DFT results

We ran PBEsol+D3 on an ultrathin sheet of ordered GaTe$_{0.5}$S$_{0.5}$ (R3m) (2L) (remark: doubtful) and found that its EA is 5.04 eV.

We ran PBE0@PBE on the (100) surface of CsCNS (Pnma) (4.0 Å film) and found that its EA is 1.06 eV.

When the β-germanium(IV) nitride(0001) surface (6.2-Å-thick slab) is calculated with HSE06@PBE, the EA is 4.65 eV.

We ran GGA-PBE on the (11$\bar{2}$0) face of LaLuO$_{3}$ (lanthanum lutetium oxide) (P3m1) (5.6-Å-thick slab) and found that its EA is 1.50 eV.

We ran r²SCAN+D4 on a (110) slab of AlP (aluminium phosphide) (thickness ≈ 8 Å) and found that its EA is 4.27 eV.

We ran r²SCAN+D4 on the ordered Mg$_{0.5}$Zn$_{0.5}$Te(11$\bar{2}$0) surface (R3m) (8.8-Å-thick slab) and found that its EA is 3.13 eV.

When the GeSc$_{2}$SeTe$_{3}$(1 0 0) surface (Imm2) (11.6-Å-thick slab) is calculated with DFT-LDA, the EA is 4.52 eV.

We ran PBE0@PBE on the zinc-blende gallium(III) antimonide(1 1 0) surface (F$\bar{4}$3m) (8.6-Å-thick slab) and found that its EA is 3.37 eV. As measured, it has an electron affinity of 4.06 eV (single crystal, (110) face, photoelectric threshold minus gap).

We ran PBEsol+D3 on the rutile stannic oxide(0 0 1) surface (8.0-Å-thick slab) and found that its EA is 5.86 eV. Experiment gives SnO2 (P42/mnm) an electron affinity of 4.8 eV.

When the CdSiCTe(11$\bar{2}$0) surface (P3m1) (3.9-Å-thick slab) is calculated with GGA-PBE, the EA is 3.53 eV.

When an ultrathin sheet of 3R-tungsten disulphide (4L) is calculated with DFT-LDA (remark: doubtful), the EA is 4.15 eV.

When the wurtzite magnesia(11$\bar{2}$0) surface (6.6-Å-thick slab) is calculated with r²SCAN, the EA is 2.16 eV. In experiments on MgO (Fm-3m), the electron affinity is 0.85 eV.

When the (110) surface of SiTe2 (I-42d) (15.5 Å film) is calculated with PBE0@PBE, the EA is 3.98 eV.

When the gamma-YDS(0 1 0) surface (10.8-Å-thick slab) is calculated with GGA-PBEsol, the EA is 2.31 eV.

We ran GGA-PBEsol on the ordered PbS$_{0.4}$Se$_{0.4}$Te$_{0.2}$(1 0 0) surface (I4mm) (6.5-Å-thick slab) and found that its EA is 4.08 eV.

We ran GGA-PBE on a Te-on-Se substitution (Te$_{Se}$) in a sheet of GeSe (germanium monoselenide) (substitution level 1/18) and found that its EA is 3.38 eV.

We ran r²SCAN+rVV10 on an ultrathin sheet of SnZrS$_{4}$ (P2/m) (2L) and found that its EA is 6.36 eV.

We ran r²SCAN+D3(BJ) on a sheet of Ga2TeSe (P63mc) (3 layers) (remark: doubtful) and found that its EA is 3.74 eV.

We ran PBE+D3(BJ) on the Nowotny–Juza lithium zinc phosphide(1 1 0) surface (10.2-Å-thick slab) and found that its EA is 2.96 eV.

When the ilmenite-type zinc metatitanate(0001) surface (18.4-Å-thick slab) is calculated with GGA-PBEsol, the EA is 3.32 eV.

When the Al$_{2}$NP(11$\bar{2}$0) surface (P3m1) (3.5-Å-thick slab) is calculated with HSE, the EA is 2.82 eV.

We ran GGA-PBE on the ordered Ge$_{0.5}$Si$_{0.5}$O$_{2}$(1 0 0) surface (Pmn2$_{1}$) (8.4-Å-thick slab) and found that its EA is 5.74 eV.

We ran r²SCAN on the zinc-blende Si$_{0.5}$Ge$_{0.5}$(1 1 0) surface (hydrogen-terminated film, 11.8 Å thick) and found that its EA is 3.38 eV.

We ran DFT-LDA on an ultrathin sheet of ordered WS$_{0.5}$Se$_{1.5}$ (P2$_{1}$/m) (number of layers: 1) (remark: doubtful) and found that its EA is 3.58 eV.

When the ordered Na$_{1.5}$Li$_{1.5}$Sb(11$\bar{2}$0) surface (P3m1) (12.7-Å-thick slab) is calculated with HSE06@PBE, the EA is 2.64 eV.

We ran DFT-LDA on the (100) surface of rutile GeO2 (P42/mnm) (11.1 Å film) and found that its EA is 6.73 eV.

We ran GGA-PBEsol on a sheet of orthorhombic GeS (Pnma) (3 layers) and found that its EA is 3.62 eV. In experiments on GeS (Pnma), the electron affinity is 4.11 eV (photoemission ionisation energy minus band gap).

We ran r²SCAN+rVV10 on the SnSi$_{2}$(11$\bar{2}$0) surface (P3m1) (hydrogen-terminated film, 4.1 Å thick) and found that its EA is 2.91 eV.

When the (1 0 0) face of HfO$_{2}$ (hafnium dioxide) (P4$_{2}$/nmc) (8.9-Å-thick slab) is calculated with LAK, the EA is 1.74 eV. Experimentally, HfO2 (phase not stated) has an electron affinity of 2.7 eV.

We ran r²SCAN on the (010) surface of Ti2N2O (Cc) (10.2 Å film) and found that its EA is 4.57 eV.

We ran PBEsol+D3(BJ) on the ordered Ga$_{0.5}$Al$_{0.5}$As(0 1 0) surface (Pmc2$_{1}$) (13.8-Å-thick slab) and found that its EA is 3.93 eV.

When an ultrathin sheet of GeSb$_{2}$SeTe$_{3}$ (R3m) (2L) is calculated with r²SCAN+rVV10 (remark: doubtful), the EA is 4.04 eV.